First-principles data

We ran DFT (PBEsol) on beta-Ga2O3 in C2/m (+1.5% biaxial strain in the (001) plane) and found that its unit-cell parameter a is 12.46 Å, its lattice parameter b is 3.096 Å, its length of lattice vector c is 5.765 Å, its ρ is 5.770 g/cm^3, its average nearest-neighbor distance ⟨d$_{NN}$⟩ is 1.875 Å and its shortest center-to-vertex distance in the Ga coordination polyhedron is 1.842 Å. Experimentally, Ga2O3 (beta (monoclinic), C2/m) has a = 12.2 Å (300 K, on the paper's own axes). Experimentally, unstrained Ga2O3 (beta, C2/m) has a density of 5.88 g/cm³. When Mn2Pd3Ag3 in I4mm (-0.75% uniaxial strain along [001]) is calculated with DFT (PBE), the unit-cell parameter a is 4.009 Å, the length of lattice vector c is 15.98 Å, the ρ is 9.733 g/cm^3, the average nearest-neighbor distance ⟨d$_{NN}$⟩ is 2.768 Å, the shortest center-to-vertex distance in the Mn coordination polyhedron is 2.715 Å and the longest Mn bond length in the first coordination shell is 2.969 Å. We ran DFT-LDA on GeSi$_{3}$O$_{8}$ in C2/m, no. 12 (ε_[001] = +2%, uniaxial) and found that its unit-cell parameter a is 8.346 Å, its lattice parameter b is 5.433 Å, its length of lattice vector c is 4.306 Å, its ρ is 4.846 g/cm^3, its average nearest-neighbor distance ⟨d$_{NN}$⟩ is 1.771 Å and its shortest center-to-vertex distance in the Si coordination polyhedron is 1.755 Å. We ran DFT (PBE) on Rb$_{2}$SnI$_{6}$ in Fm-3m, no. 225 and found that its unit-cell parameter a is 11.87 Å, its ρ is 4.172 g/cm^3 and its average nearest-neighbor distance ⟨d$_{NN}$⟩ is 3.192 Å. Experiment gives it a = 11.6 Å (K2PtCl6 type).